Computed values

ordered inverse spinel magnesium orthotitanate / DFT (r2SCAN) / bulk modulus K: 160 GPa [experiment: Mg2TiO4 (cubic inverse spinel, Fd-3m): bulk modulus = 166 GPa (powder, 300 K, high-pressure XRD)]
Cu2TlO4 (211) surface (space group I41/a) / r²SCAN+U+rVV10 / γ_surf: 1.28 J/m²
Zr2Ta4C5 (space group C2/m) / DFT (r2SCAN) / calculated density: 11.55 g cm⁻³ / energy relative to the most stable decomposition products: 54 meV atom⁻¹ / cohesive energy: 8.18 eV atom⁻¹ / density of states at the Fermi level: 0.33 per eV per atom
Be2ZnHgTe4 (001) surface (space group I-4) / DFT (r2SCAN) / γ_surf: 0.43 J/m²
MgCu2SiSe3S (111) surface (space group Cm) / DFT (r2SCAN) / γ_surf: 0.51 J/m²
Cs2AgAsTe4 (space group Fddd), (011) surface / r²SCAN+rVV10 / γ_surf: 0.21 J/m²
Sr3P2O (space group R-3c) / DFT (r2SCAN) / G-modulus: 27 GPa / elastic modulus: 70 GPa
GaRu15CrGe15 (space group R3) / r²SCANh / formation enthalpy: -0.35 eV atom⁻¹
Be3Ge2SiAs6 (space group Fdd2) / r²SCAN+rVV10 / formation enthalpy: -0.26 eV atom⁻¹
Zr2Ca3O7 (space group Cmc21) / DFT (r2SCAN) / theoretical VBM–CBM gap: 4.56 eV
BaNdON (space group P4/nmm) / DFT (r2SCAN) / bulk modulus K: 76 GPa
Cd2Ir3Sc4 (space group I4/mmm) / DFT (r2SCAN) / calculated density: 9.91 g cm⁻³ / energy relative to the most stable decomposition products: 2 meV atom⁻¹ / cohesive energy: 5.25 eV atom⁻¹ / density of states at the Fermi level: 0.24 per eV per atom
Al2GeO4 (space group Ama2) / DFT (r2SCAN) / G-modulus: 36 GPa / elastic modulus: 91 GPa
GeSbO3(AsO4) (space group P21) / r²SCAN+rVV10 / calculated density: 4.47 g cm⁻³ / energy relative to the most stable decomposition products: 67 meV atom⁻¹ / cohesive energy: 4.49 eV atom⁻¹
CoLuC2 (space group Amm2) / DFT (r2SCAN) / calculated density: 9.50 g cm⁻³ / energy relative to the most stable decomposition products: -51 meV atom⁻¹ / cohesive energy: 6.44 eV atom⁻¹ / density of states at the Fermi level: 0.38 per eV per atom
copper indium diselenide (space group P2/m) / r²SCAN+rVV10 / G-modulus: 15 GPa / elastic modulus: 40 GPa [experiment: CuInSe2 (I-42d): shear modulus = 21.81 GPa (polycrystal, 295 K, from pulse-echo speeds of sound); CuInSe2 (chalcopyrite, I-42d): Young's modulus = 68.8 GPa (ultrasound)]